{"formula": "Ga3 Y2", "sg": "Cmcm, #63", "xc": "PET-OMat-S (machine-learned potential)", "lowest optical-branch frequency at the BZ center (negative for an imaginary mode) [cm^-1]": 46.20}
{"formula": "Nb2 Ni1", "sg": "P4/nmm, #129", "xc": "PBEsol", "computed band-gap energy [eV]": 0.00}
{"formula": "Cu1 Ge1 Hf1", "sg": "P6₃/mmc, #194", "xc": "LDA", "DOS within ~0.2 eV of E_F [states/eV per atom]": 0.322}
{"formula": "Ni2 O6 Sr1", "sg": "P-31m, #162", "xc": "TM", "formation enthalpy [eV atom⁻¹]": -1.11}
{"formula": "O6 Pb2 Sn1 Zr1", "sg": "Pmm2, #25", "case": "(001)-plane biaxial strain: +2%", "xc": "SevenNet-l3i5+D3(BJ) (machine-learned potential)", "elastic strain energy [meV atom⁻¹]": 8.820, "mean biaxial stress (tension positive) [GPa]": 4.784}
{"formula": "Al1 Fe3 Pt4", "sg": "Pmmm, #47", "xc": "HISS", "DOS within ~0.2 eV of E_F [states/eV per atom]": 0.278, "near-E_F spin polarization [%]": -29.27, "largest local magnetic moment (spin contribution) [Bohr magnetons]": 3.451}
{"formula": "CsAsF₄ (cesium tetrafluoroarsenite)", "sg": "C2, #5", "xc": "PET-MAD-S 1.6 (machine-learned potential)", "B_0 [GPa]": 18}
{"formula": "Ag3 S1 Se3 Ta1", "sg": "R3m, #160", "case": "biaxially strained by +2% in the (11-20) plane, cell otherwise fixed", "xc": "PET-OMat-S (machine-learned potential)", "elastic strain energy [meV atom⁻¹]": 3.510, "mean biaxial stress (tension positive) [GPa]": 0.891}
{"formula": "Co3 Nb2", "sg": "I4/mmm, #139", "case": "in the unit cell of Nb₂Ru₃", "xc": "r²SCAN", "magnetic moment [μB per atom]": 1.04}
{"formula": "Ba2 Mn1 O6 Te1", "sg": "P4/mmm, #123", "xc": "PBEsol+DMFT", "highest long-lived on-site d-electron moment in the paramagnetic (PM) phase [Bohr magnetons]": 4.188, "largest unscreened (instantaneous) d-shell local moment [Bohr magnetons]": 4.285}
{"formula": "Co1 Cu1 O4", "sg": "I4₁md, #109", "case": "under 12 GPa pressure", "xc": "HSE03", "magnetic moment [μB per atom]": 0.35}
{"formula": "Hg2TeS", "sg": "P1", "case": "+3.6% uniaxial strain along [100]", "xc": "PBEsol", "volume per atom [Å³/atom]": 27.3}
{"formula": "ordered Hf₀.₅Zr₀.₅SiC₂", "sg": "P3m1, #156", "xc": "PBEsol", "computed band-gap energy [eV]": 0.74}
{"formula": "Al4 Ni1 Si2 Y1", "sg": "R-3m, #166", "xc": "r²SCAN", "formation enthalpy [eV atom⁻¹]": -0.50}
{"formula": "ordered Cd₀.₇₅Zn₀.₂₅S₀.₇₅Te₀.₂₅", "sg": "P3m1, #156", "case": "-2% [11-20] uniaxial strain", "xc": "HSE06", "computed band-gap energy [eV]": 0.51}
{"formula": "S1 Se1 Zr1", "sg": "P-3m1, #164", "xc": "rev-vdW-DF2", "volume per atom [Å³/atom]": 23.7}
{"formula": "Cu9 Ni1 Pt2", "sg": "Cmmm, #65", "case": "(001)-plane biaxial strain: +4.5%", "xc": "r²SCAN", "lattice parameter a [angstrom]": 5.389, "lattice parameter b [angstrom]": 16.17, "c [angstrom]": 3.371, "ρ_calc [g/cm^3]": 11.54, "nearest-neighbor distance averaged over all atoms [angstrom]": 2.520, "shortest center-to-vertex distance in the Cu coordination polyhedron [angstrom]": 2.474}
{"formula": "F2 Fe1 O8 Sb2 V1", "sg": "P-1, #2", "xc": "PBEsol", "volume per atom [Å³/atom]": 12.8}
{"formula": "C₂H₄N₂S₂", "sg": "P2₁/c, #14", "xc": "r²SCAN+D4", "remark": "doubtful", "m_h* (harmonic average over directions) [m₀]": 1.694}
{"formula": "Ba4 I1 Sb1 Te2", "sg": "F222, #22", "xc": "PBEsol+D3(BJ)", "remark": "doubtful: it includes the strain energy of another functional's geometry", "E − E(I4/mmm ordering) [meV atom⁻¹]": 16.90}
{"formula": "La1 Ni2 Sb2", "sg": "I4/mmm, #139", "xc": "PBEsol", "computed band-gap energy [eV]": 0.00}
{"formula": "L10-ordered MnGa", "xc": "LDA", "remark": "not the ground state", "DOS within ~0.4 eV of E_F [states/eV per atom]": 1.524, "largest local magnetic moment (spin contribution) [Bohr magnetons]": 1.748}
{"formula": "Ag2 Al1 Bi1 Se4", "sg": "C2/m, #12", "xc": "r²SCAN", "ρ_calc [g/cm^3]": 7.106, "nearest-neighbor distance averaged over all atoms [angstrom]": 2.719, "lattice parameter a [angstrom]": 13.38, "lattice parameter b [angstrom]": 3.921, "c [angstrom]": 6.970, "β angle of the conventional unit cell [°]": 101.2}
{"formula": "F5 Ga2 Pd1", "sg": "P4/mmm, #123", "xc": "SevenNet-l3i5 (machine-learned potential)", "lowest optical-branch frequency at the BZ center (negative for an imaginary mode) [cm^-1]": -158.5}
{"formula": "Ag1 Co1 Cu1 Sn1", "sg": "Pmmm, #47", "case": "+1.5% [010]/[100] shear strain", "xc": "PET-OMAD-S (machine-learned potential)", "remark": "without LO-TO splitting", "ω_max(Γ) [cm^-1]": 221}
{"formula": "Ba1 Cu2 Si1 Te4", "sg": "I222, #23", "xc": "HSE06", "computed minimum vertical band gap [eV]": 0.764, "median photon energy hν for optical transitions [eV]": 4.976}
{"formula": "BiTe (bismuth monotelluride)", "sg": "Fm-3m, #225", "xc": "LDA", "formation enthalpy [eV atom⁻¹]": -0.07, "experiment": "BiTe (P-3m1): formation enthalpy = -34 kJ/mol, or -0.1762 eV/atom (298 K, EMF of concentration cells)"}
{"formula": "Cs1 Gd1 S2", "sg": "P6₃/mmc, #194", "xc": "PBEsol+SOC", "largest local magnetic moment (spin contribution) [Bohr magnetons]": 6.734, "largest single-atom μ_orb (magnitude) [Bohr magnetons]": 0.032}
{"formula": "VCo2Ge", "sg": "Fm-3m", "xc": "PBEsol", "volume per atom [Å³/atom]": 11.5}
{"formula": "Fe3 Pt1", "sg": "P2/m, #10", "case": "in the unit cell of Fe₃Ni", "xc": "PBEsol", "DOS within ~0.2 eV of E_F [states/eV per atom]": 1.031, "avg. Fermi velocity v_F [10⁵ m/s]": 3.165, "near-E_F spin polarization [%]": -8.71, "largest local magnetic moment (spin contribution) [Bohr magnetons]": 2.400, "experiment": "unstrained Fe3 Pt1 (Cu3Au type, Pm-3m): ordered moment = 2.7 μB (for Fe, 4.2 K, atomically ordered)"}
{"formula": "Zr4CdC3", "sg": "P63/mmc", "xc": "PET-OMAD-S (machine-learned potential)", "formation enthalpy [eV atom⁻¹]": -0.79}
{"formula": "C1 Ge5 Si10", "sg": "P3m1, #156", "case": "(0001)-plane biaxial strain: +1%", "xc": "PET-OMAD-S (machine-learned potential)", "elastic strain energy [meV atom⁻¹]": 2.370, "mean biaxial stress (tension positive) [GPa]": 1.886}